Calculated properties

Calculations on Sr2Pt4SbAs2 in I-4m2 with RPBE (remark: −1.24 eV on another face) yield a RPBE-calculated adsorption energy E_ads for CO of -1.009 eV.
With DFT (r2SCAN), we obtain for Cu₃₂H (copper hydride) in Pm-3m (spin polarization neglected) a ΔE_f of 0.01 eV/atom.
Calculations on the (112) surface of Mn₂AlSi (manganese aluminum silicide) in I4/mmm with DFT (r2SCAN) (remark: on (112), C next to Mn, H to Al and Mn) yield an adsorption energy ΔE_ads of CH₄ dissociated into neighboring fragments, calculated with r2SCAN of 0.57 eV.
With DFT (r2SCAN), we obtain for the (101) surface of Fe-Pt compound Fe₂Pt in I4/mmm (remark: perhaps lowered by a distortion) a surface energy σ of 2.15 J/m2.
Calculations on the O interstitial (Oᵢ) in InGa₇Sb₈ (indium gallium antimonide) in F-43m with DFT (r2SCAN) yield a binding energy E_b of one inserted O atom of 1.39 eV, a volume change on inserting one O atom of 14.4 Å³ and a difference in total cell magnetic moment (with minus without one interstitial O atom) of 0.00 μ_B.
With r²SCAN+rVV10, we obtain for Cs₂PrF₅ (cesium praseodymium fluoride) in Pnma a ΔE_f of -3.71 eV/atom.
Calculations on Bi12TiO20 in I23 with DFT (r2SCAN) yield a crystal density of 8.96 g cm⁻³, an energy above the convex hull of competing phases of -8 meV/atom and a cohesive energy of the solid of 4.18 eV/atom. As measured, it has a density of 9.1 g/cm³ (sillenite, single crystal, pycnometry).
Calculations on SiS₂ in P6₃mc with vdW-DF-cx yield a crystal density of 2.82 g cm⁻³ and an energy above the convex hull of competing phases of 24 meV/atom. In experiments on SiS2 (orthorhombic, Ibam), the density is 2.04 g/cm³.
With hybrid DFT (HSE06), we obtain for Sb₂TeS₂ in R3m a calculated band gap of 0.92 eV.
Calculations on MgZn4Se5 in P3m1 with hybrid DFT (HSE06) yield a V/N of 23.8 Å³ per atom.
Calculations on LaMgAg4 in Cmmm with DFT (r2SCAN) yield a V/N of 21.6 Å³ per atom.
With r²SCAN+rVV10, we obtain for SiP in P6₃/mmc a calculated band gap of 0.52 eV. As measured, SiP (Cmc21) has a band gap of 1.71 eV.
With r²SCAN+U, we obtain for Fe₇AlP₈O₃₂ in P1 a crystal density of 2.56 g cm⁻³ and an energy above the convex hull of competing phases of 28 meV/atom.
With r²SCAN+rVV10, we obtain for the La-Mg-Bi compound La₃MgBi₅ in P6₃/mcm a ΔE_f of -0.90 eV/atom.
With DFT (r2SCAN), we obtain for the (11-20) surface of Ti₅CuSb₃ (titanium copper antimonide) in P6₃/mcm a surface energy σ of 1.44 J/m2.
With DFT (r2SCAN), we obtain for Ti5N4 in C2/m a crystal density of 5.20 g cm⁻³, a cohesive energy of the solid of 6.53 eV/atom and an electronic DOS g(E_F) of 0.50 per eV per atom.